Computed values

formula; symmetry; system; functional; mean atomic volume [A^3/atom]; observed
Al4Ni3Co; Pm; -; DFT-PBEsol; 11.9; -
B1 NaBr; -; +3% isotropic strain within the (001) plane; DFT-PBEsol; 27.4; unstrained NaBr (Fm-3m): volume = 26.65 Å³/atom (305 K, diffraction)